DFT results

Compound & Symmetry & System & expt. & Functional & Remark & Calculated band gap [eV] \\
\hline
Sc6PAs5 & C2/m & (010) surface, 17.1 Å film & - & SG4 & - & 0.0 \\
tetragonal TlS & I4/mcm & - & band gap = 0.94 eV (thermal gap from electrical transport) & HSE06@PBE & - & 1.2 \\
Mg6 S5 Se1 & Pm & - & - & DSH & - & 5.0 \\
(010)-oriented Pd5 Pt1 surface & C2/m & film 12.4 angstroms in thickness & - & hybrid DFT (HSE06) & - & 0.0 \\
ScNiCu & Cmcm & (100) surface, 7.9 Å film & - & HSEsol & - & 0.0 \\
Sr2Si & Pnma & (110) surface, 4.3 Å film & - & DFT (PBEsol) & doubtful: the gap is so narrow that the bands may be crossed or inverted & 0.0 \\
Hf3 S3 Se2 Te1 & Cm & 2D form, 2-layer slab & - & HSE06+D3 & - & 0.7 \\
(100)-oriented Al2 Ga1 Ti3 surface & C2/m & film 8.4 angstroms in thickness & - & DFT (r2SCAN) & - & 0.0 \\
(010)-oriented Bi3 La7 N2 surface & Cmmm & film 12.7 angstroms in thickness & - & HISS & - & 0.0 \\
Co1 Pt2 & P$\bar{6}$2m & - & - & DFT (r2SCAN) & - & 0.0 \\
(001)-oriented Mg1 Sr1 Zn1 surface & P4/nmm & film 8.0 angstroms in thickness & - & DFT (PBEsol) & - & 0.0 \\
(010)-oriented Be1 S2 Zn1 surface & Pmc2$_{1}$ & film 18.8 angstroms in thickness & - & HSEsol & - & 4.2 \\
In2B2PSb3 & P-4m2 & - & - & DFT-LDA & - & 0.0 \\
Ca4 La1 Se5 & - & (001)-cut slab, ~15 Å thick ({100} of the parent cubic lattice) & - & hybrid DFT (HSE06) & - & 0.0 \\
Pd1 Ti2 & - & (101)-cut slab, thickness ~12 Å, Hf replacing the outermost Ti atoms & - & optPBE-vdW & - & 0.0 \\
Cr1 Mn1 Ru2 & C2/m & - & - & PBEsol+DMFT & - & 0.0 \\